Computed values

We ran MACE-MPA-0+D3(BJ) (machine-learned potential) on HfO8SiSn2 in Immm and found that its volume is 11 Å³/atom. When Cu2Hf4Ti3Zr3 in R-3m is calculated with PET-OMAD-S (machine-learned potential), the volume is 19 Å³/atom. We ran r2SCAN0 on Al3N4Sc in P-43m and found that its volume is 11 Å³/atom. We ran r2SCAN on Br6CaLi2Mg in R3 and found that its volume is 26 Å³/atom. We ran MACE-MPA-0 (machine-learned potential) on Cd4S3Se in Pmn21 and found that its volume is 27 Å³/atom. We ran r2SCAN on As3Fe3Ta2Ti in Amm2 (remark: doubtful: it relaxed to a cell whose proportions differ from the given one's by over 8%) and found that its volume is 14 Å³/atom. We ran r2SCAN+D3(BJ) on Ti2Sn3S6Se4 in C2/m and found that its volume is 23 Å³/atom. When Co2Ni4Pt3 in C2/m is calculated with PET-OMat-S (machine-learned potential), the volume is 13 Å³/atom. We ran r2SCAN on Au4Pd3 in Immm and found that its volume is 16 Å³/atom. When Cu3InPd4Sn in Cm is calculated with HSEsol, the volume is 15 Å³/atom. When Hf2SSe5Sn in Cm is calculated with HSE06+D3, the volume is 26 Å³/atom. We ran r2SCAN on MgPt2Sn3Sr2 in Cm and found that its volume is 25 Å³/atom. When Zr3NiCu2Al3 in P-62m is calculated with EAM (force field), the volume is 16 Å³/atom. When CaYPTe in R3m is calculated with LDA, the volume is 26 Å³/atom. When Ga3N4Y in Pmm2 is calculated with r2SCAN, the volume is 13 Å³/atom. When MgPb7Se8 in C2/m is calculated with r2SCAN, the volume is 28 Å³/atom. When O5PbTi2 in Pmmn is calculated with SevenNet-l3i5 (machine-learned potential), the volume is 15 Å³/atom. When BrCl3Ta in C2/m is calculated with LDA (remark: doubtful: it relaxed to a cell whose proportions differ from the given one's by over 8%), the volume is 22 Å³/atom. When HfGe in Fm-3m is calculated with optB88-vdW, the volume is 20 Å³/atom. When N2Ti3V in Imma is calculated with PBEsol, the volume is 12 Å³/atom. When Hf4AuZnC2 in P-6m2 is calculated with PET-OMAD-S (machine-learned potential), the volume is 16 Å³/atom. We ran HSE06 on H6Rb3Rh in Fm-3m and found that its volume is 17 Å³/atom. When Ni3Sn4 in R-3m is calculated with r2SCAN, the volume is 18 Å³/atom. Experimentally, Ni3Sn4 (C2/m) has a volume of 17.86 Å³/atom (diffraction). We ran HSE06 on Li2CdCoN2 in Cm (remark: doubtful: a missing or small moment may come from starting with too little spin, or none) and found that its volume is 11 Å³/atom.